First-principles data

* InAlSb2 (space group R3m, #160): SevenNet-0 (machine-learned potential) volume 33 A^3/atom
* AlGaMgS4 (space group R3m): SevenNet-l3i5+D3(BJ) (machine-learned potential) volume 20 A^3/atom
* Pt5NiGe3Si (space group Amm2, #38): MACE-MPA-0 (machine-learned potential) volume 16 A^3/atom
* Sn4Ge3C (space group P-43m, #215): PW91 volume 26 A^3/atom
* α-hafnium metal: DFT-PBEsol volume 22 A^3/atom; vs observed: volume 22.35 Å³/atom (diffraction)
* CuNi3Zn4 (space group I4/mmm, #139): PET-OMat-S (machine-learned potential) volume 12 A^3/atom
* LiAl5O8 (space group Pmna, #53): MACE-MPA-0 (machine-learned potential) volume 9 A^3/atom
* rock-salt columbium carbide (space group Fm-3m, #225): DFT-PBE volume 11 A^3/atom; vs observed: volume 11.16 Å³/atom (diffraction)
* BiSbTe3 (space group R3m, #160): PBE+D3 volume 34 A^3/atom
* CdCN2 (cadmium carbodiimide) (space group C2/m, #12): rev-vdW-DF2 volume 14 A^3/atom; vs observed: CdCN2 (R-3m): volume 13.10 Å³/atom (diffraction)
* FeCoB (space group Ima2): DFT-PBEsol volume 9 A^3/atom
* Cd2SSe (space group P3m1, #156): Stillinger-Weber (force field) volume 26 A^3/atom
* Na2O (space group Fm-3m): DFT-r2SCAN volume 14 A^3/atom; vs observed: volume 14.25 Å³/atom (diffraction)
* GaAlPSb (space group R3m, #160): DFT (LDA) volume 24 A^3/atom
* VMnN (space group I4_1md, #109): DFT-PBE (remark: doubtful) volume 10 A^3/atom
* GaP (gallium monophosphide): PET-OMat-S (machine-learned potential) volume 21 A^3/atom; vs observed: volume 20.24 Å³/atom (diffraction)